DFT results

MACE-MPA-0 (machine-learned potential) gives HfFe2B2 in I4/mmm a mean atomic volume of 10.4 Å3/atom.
rVV10 gives C12H12S4 in P2_1/c (at 4 gigapascals) a mean atomic volume of 8.7 Å3/atom. When C12H12S4 (P21/c) at ambient pressure is measured, the volume is 10.66 Å³/atom (296 K, diffraction).
DFT (LDA) predicts that TiTa2S2Se4 in P3m1 has a mean atomic volume of 20.1 Å3/atom.
SevenNet-0 (machine-learned potential) predicts that CaTiSeO6 in P-31c has a mean atomic volume of 12.4 Å3/atom.
r²SCAN+rVV10 gives MoSn4S8Se2 in P3m1 a mean atomic volume of 22.6 Å3/atom.
r²SCAN+rVV10 predicts that Sc2Zn2O5 in P-3m1 has a mean atomic volume of 11.3 Å3/atom.
DFT (LDA) predicts that ScYAl2O6 in P-3m1 has a mean atomic volume of 10.7 Å3/atom.
MACE-MPA-0 (machine-learned potential) gives ordered Sn0.625Si0.375 in P-4m2 a mean atomic volume of 29.0 Å3/atom.